First-principles data

- tetragonal MoRhZr2 [P4/mmm, No. 123]: WC density of states within about 0.2 eV of the Fermi energy 0.874 states/eV per atom, mean Fermi velocity ⟨vF⟩ 3.239 10⁵ m/s
- orthorhombic Ag3Cs2NaRb2S4 [Fmm2, No. 42], on the lattice of Cs2Rb2K3NaS4: DFT (r2SCAN) lowest zone-center optical phonon frequency (negative if imaginary) -41.68 1/cm, mean clamped-ion dielectric constant 4.340, n∞ (orientational average) 2.083
- Mg2Cd3Se5 [I-4m2], +0.5% biaxial strain in the (001) plane: r2SCAN+rVV10 V/N 27 Å³ per atom
- tetragonal CoInSc2 [P4/mmm, No. 123]: HISS V/N 20 Å³ per atom
- SC16 GaAs [Pa-3], +2% uniaxial strain along [001]: hybrid DFT (HSE06) V/N 21 Å³ per atom [measured: unstrained GaAs (F-43m): volume 22.59 Å³/atom (diffraction)]
- tetragonal ordered HfZn0.5Cd0.5 [P4/mmm, No. 123]: PET-MAD-S 1.6 (machine-learned potential) (remark: doubtful: it relaxed to a cell whose proportions differ from the given one's by over 8%; without LO-TO splitting) highest optical phonon frequency at Γ 184 1/cm
- monoclinic AsNaO5Zr [C2/c, No. 15]: SevenNet-0 (machine-learned potential) (remark: without LO-TO splitting) highest optical phonon frequency at Γ 875 1/cm
- tetragonal AlMg2Zr2 [I4/mmm, No. 139]: r2SCAN+rVV10+SOC density of states within about 0.2 eV of the Fermi energy 0.596 states/eV per atom
- Hf2PtSe6 [P-3m1], on the lattice of Hf2PtS6: HSE06+D3(BJ) theoretical E_gap 0.0 eV
- tetragonal AuNaORb2 [P4/mmm, No. 123]: DFT (PBEsol) (remark: doubtful) hole effective mass mh* harmonically averaged over directions 1.319 m0
- trigonal IrKTe2 [P-3m1, No. 164]: DFT (r2SCAN) V/N 28 Å³ per atom
- monoclinic AsN3Si2 [P21, No. 4]: hybrid DFT (HSE06) theoretical E_gap 3.0 eV
- Sc2ZnSi2 [P4/mbm]: DFT (r2SCAN) V/N 17 Å³ per atom
- orthorhombic HfO4Sn [Cmmm, No. 65], -1.5% biaxial strain in the (001) plane: hybrid DFT (HSE06) theoretical E_gap 4.3 eV
- orthorhombic Ba2O3Sr [Immm, No. 71]: hybrid DFT (HSE06) theoretical lowest direct band-gap energy E_dir 3.555 eV
- hexagonal BCCs [P-6m2, No. 187]: DFT (r2SCAN) lowest zone-center optical phonon frequency (negative if imaginary) 123.9 1/cm
- K2YBiTe4 [P2/m]: PET-OMat-S (machine-learned potential) Voigt–Reuss–Hill shear modulus 15.72 GPa, Young's modulus E in the Hill approximation 39.16 GPa, Poisson's ratio νH in the Hill approximation 0.246, longitudinal wave speed cL in a polycrystal 3.070 km s⁻¹, S-wave velocity of the polycrystalline material 1.782 km s⁻¹, Debye temperature ΘD from the average sound velocity 176.4 K
- tetragonal AlMnMo [I4mm, No. 107]: MACE-MPA-0 (machine-learned potential) lowest zone-center optical phonon frequency (negative if imaginary) 163.9 1/cm
- LuSbO4 [I41/a]: MACE-MPA-0 (machine-learned potential) (remark: doubtful: the cell is unstable against strain in DFT) second-order elastic constant C11 291.0 GPa, second-order elastic constant C12 135.8 GPa, second-order elastic constant C13 81.22 GPa, second-order elastic constant C33 234.4 GPa, second-order elastic constant C44 28.87 GPa
- cubic Cl6Cs2IrNa [Fm-3m, No. 225]: DFT (LDA) electron effective mass 0.61 m0
- rhombohedral AsInSeZn [R3m, No. 160], +0.5% biaxial strain in the (0001) plane: MACE-MPA-0 (machine-learned potential) V/N 27 Å³ per atom
- monoclinic CoNiPt2 [P2/m, No. 10]: PBEsol+DMFT largest local d moment surviving at long times in the paramagnet 1.638 μ_B, max. d-shell μ_inst 1.901 μ_B, quasi-particle mass in units of the bare band mass 3.599
- trigonal C6NbTa4V [P-3m1, No. 164]: r2SCAN+D3(BJ)-ATM V/N 11 Å³ per atom
- monoclinic ordered Hf0.5Ti0.5O2 [P21/m, No. 11]: DFT (PBEsol) (remark: without LO-TO splitting) highest optical phonon frequency at Γ 730 1/cm